{"compound": "ordered Sc₀.₆Al₀.₄N", "space_group": "#166", "system": "ε_biax = +1% in the (0001) plane", "method": "CHGNet 0.3.0+D3(BJ) (machine-learned potential)", "remark": "without LO-TO splitting", "highest zone-center phonon frequency [cm-1]": 714}
{"compound": "LaTaO4", "space_group": "Cmc21", "method": "DFT (r2SCAN)", "static dielectric constant": 47.1, "measured": "LaTaO4 (monoclinic P21/c): static permittivity 21.2 (ceramic, 300 K, infrared reflectivity fit)"}
{"compound": "ordered In₀.₅Al₀.₅P₀.₅Sb₀.₅", "space_group": "#17", "method": "PET-OMAD-S (machine-learned potential)", "elastic Debye temperature [K]": 267.5}
{"compound": "TiIr2Cu", "space_group": "P4/mmm", "method": "DFT (r2SCAN)", "lattice constant a [Å]": 3.908, "lattice constant c [Å]": 3.587, "density [g/cm³]": 15.03, "mean distance to the nearest neighbour [Å]": 2.652}